First-principles data

ScGaAl2N4 (space group Cmmm), +1.5% uniaxial strain along [100] by GGA-PBEsol -> calculated band-gap energy 2.1 eV
Al2Se5 (space group C2/m), -3% uniaxial strain along [010] by SevenNet-0+D3(BJ) (machine-learned potential) -> minimum optical phonon frequency ω_min at the Γ point (imaginary modes negative) -103.6 cm^-1
RbMoF6 (space group R-3) by GGA-PBEsol -> calculated band-gap energy 0.0 eV
MnP-type WP (space group Pnma), -2% uniaxial strain along [100] by HSE -> density of states within about 0.2 eV of the Fermi energy 0.302 states/eV per atom
Y3Fe2Zn (space group P4/mmm) by HISS (remark: doubtful) -> minimum optical phonon frequency ω_min at the Γ point (imaginary modes negative) 79.11 cm^-1
MgIr2Ga (space group Fm-3m) by HSE -> density of states within about 0.2 eV of the Fermi energy 0.197 states/eV per atom, avg. Fermi velocity v_F 12.48 10⁵ m/s
Sr2ScAgO4 (space group P4/mmm) by GGA-PBEsol -> static relative permittivity 32
GaAl2AsBi2 (space group P3m1) by PET-OMat-S (machine-learned potential) -> elastic modulus C44 20.55 GPa, ν (Hill average) 0.265, longitudinal wave speed c_L in a polycrystal 3.612 km s⁻¹, shear sound speed (polycrystalline) 2.042 km s⁻¹, Debye temperature from elastic wave velocities 217.2 K
Sr2ZnO3 (space group Imm2) by SevenNet-l3i5+D3(BJ) (machine-learned potential) (remark: doubtful) -> minimum optical phonon frequency ω_min at the Γ point (imaginary modes negative) 107.1 cm^-1
BaCo2F6 (space group P-31m), +0.8% uniaxial strain along [11-20] by GGA-PBEsol -> cell volume per atom 15 Å^3/atom
BaSrSe2O6 (space group R-3), +1.5% uniaxial strain along [1-100] by GGA-PBEsol -> E_strained − E_unstrained 0.799 meV atom⁻¹, applied uniaxial stress (σ > 0 for tension) 0.987 GPa
SrZnO2 (space group R-3m), +2.4% biaxial strain in the (0001) plane by HSE -> cell volume per atom 20 Å^3/atom; vs lab value: unstrained SrZnO2 (Pnma): volume = 13.90 Å³/atom (diffraction)
C40 TaSi2 (space group P6422) by r²SCAN -> density of states within about 0.2 eV of the Fermi energy 0.306 states/eV per atom
γ-indium monoselenide (space group R3m), -3% biaxial strain in the (0001) plane, other dimensions held by HSE06+D3(BJ) -> calculated minimum direct band gap 1.642 eV, E_strained − E_unstrained 17.03 meV atom⁻¹, mean in-plane stress σ_∥ (positive = tensile) -3.483 GPa; vs lab value: unstrained InSe (rhombohedral, R3m): smallest direct gap = 1.35 eV
ZrHgTe2 (space group R-3m) by PET-OMAD-S (machine-learned potential) -> G_VRH 18.12 GPa, VRH-averaged elastic modulus E 45.37 GPa, elastic modulus C11 75.09 GPa, elastic modulus C12 19.75 GPa, elastic modulus C13 17.70 GPa, elastic modulus C33 34.12 GPa
GaAl2BSb4 (space group Pmm2) by PET-OMat-S (machine-learned potential) (remark: without LO-TO splitting) -> top zone-centre optical mode 492 cm^-1
AlSb (space group F-43m) by HSE -> cell volume per atom 29 Å^3/atom; vs lab value: volume = 28.86 Å³/atom (diffraction)
In2GaAsSb2 (space group P3m1), +0.75% biaxial strain in the (0001) plane by SG4 -> calculated band-gap energy 0.0 eV
Ta3Pd2 (space group I4/mmm) by HSE (remark: doubtful: it includes the strain energy of another functional's geometry) -> heat of formation -0.4 eV/atom
delafossite YCuO2 (space group R-3m) by GGA-PBEsol -> unit cell dimension a 3.512 Å, cell parameter along the c axis 16.93 Å, ρ_calc 5.081 g/cm³, mean nearest-neighbor separation 1.922 Å, smallest first-neighbour distance of copper 1.806 Å, longest center-to-vertex distance in the Cu coordination polyhedron 1.806 Å; vs lab value: a = 3.53, c = 17.13 Å (3-layer polytype, powder)
LaInO3 (lanthanum indate) (space group P63/mmc), at 4 GPa by EV93 -> calculated minimum direct band gap 3.028 eV
Na3SbS4 (sodium thioantimonate) (space group I-43m) by PET-MAD-S 1.6+D3(BJ) (machine-learned potential) -> heat of formation -1.0 eV/atom
Al4CO4 (aluminum tetraoxycarbide) (space group Cmc21), +1% uniaxial strain along [010] by r²SCAN -> unit cell dimension a 5.725 Å, cell parameter along the b axis 8.624 Å, cell parameter along the c axis 9.068 Å, ρ_calc 2.729 g/cm³, mean nearest-neighbor separation 1.801 Å, smallest first-neighbour distance of carbon 1.897 Å; vs lab value: Al4CO4 (Cmc21): a = 5.76, b = 8.537, c = 9.121 Å (diffraction, on the paper's own axes)
Mg3HgZn4Te8 (space group P3m1) by r²SCAN -> minimum optical phonon frequency ω_min at the Γ point (imaginary modes negative) 15.58 cm^-1, average lattice thermal conductivity at room temperature 3.122 W/m-K, in-plane (⊥ c) lattice thermal conductivity at room temperature 3.915 W/m-K, lattice contribution to the c-axis thermal conductivity at room temperature 1.537 W/m-K, average lattice thermal conductivity of the isotopically pure crystal at room temperature 3.220 W/m-K
Rb2InLuS4 (space group P2/m) by SevenNet-l3i5 (machine-learned potential) (remark: without LO-TO splitting) -> top zone-centre optical mode 271 cm^-1
RbRuO3 (space group R-3m) by GGA-PBEsol -> heat of formation -1.3 eV/atom
NaLuRuH6 (space group F-43m) by SevenNet-l3i5+D3(BJ) (machine-learned potential) -> G_VRH 27.44 GPa, VRH-averaged elastic modulus E 74.25 GPa, elastic modulus C11 122.8 GPa, elastic modulus C12 64.81 GPa, elastic modulus C44 26.45 GPa, ν (Hill average) 0.353
AlZn3 (space group R-3m), -3% biaxial strain in the (0001) plane by PET-OMat-S (machine-learned potential) (remark: without LO-TO splitting) -> top zone-centre optical mode 240 cm^-1
NaLiAl2Te4 (space group I-4) by mBEEF -> heat of formation -0.9 eV/atom
chalcopyrite CuBS2 by r²SCAN-L -> cell volume per atom 14 Å^3/atom
Y5Mg (space group P-6m2), on the lattice of Ca5Mg by GGA-PBEsol -> calculated band-gap energy 0.0 eV
zincblende aluminum arsenide (space group F-43m), +0.75% biaxial strain in the (001) plane by r²SCAN -> cell volume per atom 23 Å^3/atom; vs lab value: unstrained AlAs (F-43m): volume = 22.67 Å³/atom (diffraction)